Computed values

formula, space group, system, method, remark, result, measured
intermetallic TaW2, No. 139, -, LDA, -, density of states within about 0.2 eV of the Fermi level 0.363 states/eV per atom; mean Fermi velocity 8.629 10⁵ m/s, -
ZnTe, F-43m, -0.8% biaxial strain in the (001) plane, SevenNet-l3i5 (machine-learned potential), -, volume 29 Å³ per atom, unstrained ZnTe (F-43m): volume 28.08 Å³/atom (diffraction)
Al3P2Sb, No. 119, (001)-plane biaxial strain: +1.6%, GW (G0W0@PBE), -, theoretical smallest direct gap 1.898 eV, -
titanium tantalum carbide (TiTaC), No. 156, constrained to the TiWC lattice, revPBE, -, density of states within about 0.2 eV of the Fermi level 0.880 states/eV per atom; mean Fermi velocity 2.891 10⁵ m/s, -
beryllium carbide (Be2C), No. 225, "+1.6% biaxial strain parallel to (001), zero out-of-plane strain", GW (G0W0@PBE), -, theoretical smallest direct gap 4.965 eV, -
titanium niobium carbide (TiNb2C3), No. 164, -, r²SCAN, -, "resistivity times mean free path, ρλ (in the basal plane) 9.450 10⁻¹⁶ Ω m²; resistivity times mean free path, ρλ (along c) 9.118 10⁻¹⁶ Ω m²; Poisson's ratio (Hill average) 0.212; longitudinal speed of sound in a polycrystal 9.148 km/s; transverse speed of sound in a polycrystal 5.529 km/s; elastic Debye temperature 820.8 K", -
B1 ZnO, -, -, r²SCAN, -, theoretical smallest direct gap 2.875 eV, ZnO (P63mc): band gap 3.2 eV (bulk)
yttrium lutetium boride (YLu2B6), No. 166, -, PBEsol, -, bulk modulus 182 GPa, -
CaBe2P2, P-3m1, on the lattice of CaBe2As2, r2SCAN+D3(BJ), -, electron effective mass 0.41 electron masses, -
NaCl-type LiI, -, uniaxial strain ε = -2% along [001], PBE0, -, theoretical smallest direct gap 6.159 eV, "unstrained LiI (NaCl structure, Fm-3m): band gap 6.1 eV"
lithium fluoride (LiF), No. 225, -, PET-OMAD-S (machine-learned potential), -, volume 8 Å³ per atom, volume 8.17 Å³/atom (diffraction)
NaInO2, R-3m, "+1% uniaxial strain along [0001], other dimensions held", PBEsol, doubtful, hole mass (harmonic mean over directions) 1.440 m_e, -
intermetallic VCr3, No. 225, -, AM05, -, density of states within about 0.4 eV of the Fermi level 0.595 states/eV per atom, -
molybdenum hydride (MoH2), No. 225, -, PBEsol, doubtful, electron-phonon coupling constant λ 0.859, -
intermetallic PtRh, No. 166, -, r²SCAN, -, density 16.99 g/cm³; mean distance to the nearest neighbour 2.735 Å; lattice constant a 2.748 Å; lattice constant c 13.37 Å; mean distance from the Rh site to its 12 nearest neighbours 2.741 Å, -
C15 SrRh2, -, -, r2SCAN+SOC, -, volume 19 Å³ per atom, -
hexagonal La2O3, P-3m1, -0.5% uniaxial strain along [11-20], PBEsol, -, volume 16 Å³ per atom, unstrained La2O3 (Ia-3): volume 18.62 Å³/atom (diffraction)
intermetallic RhPtCu2, No. 123, -, PBEsol, -, formation energy 0.1 eV per atom, -
lutetium scandium indium nitride (LuScInN3), No. 107, -, HSEsol, -, theoretical band gap 1.5 eV, -
hafnium zirconium aluminum carbide (HfZr3Al2C2), No. 156, -, PET-OMat-S (machine-learned potential), -, bulk modulus 122 GPa, -
TiSiC2, R3m, -, MACE-MPA-0 (machine-learned potential), without LO-TO splitting, highest zone-center phonon 615 cm⁻¹, -
2H-AlN, -, (0001)-plane biaxial strain: -2%, HSE06, -, theoretical band gap 5.9 eV, "unstrained AlN (hexagonal, P63mc): band gap 6.3 eV"
strontium lead telluride (SrPb3Te4), No. 221, -, PET-OMAD-S (machine-learned potential), -, formation energy -0.7 eV per atom, -
hexagonal La2O2S, -, (0001)-plane biaxial strain: +2.4%, PBE, -, hole mass (harmonic mean over directions) 1.999 m_e, -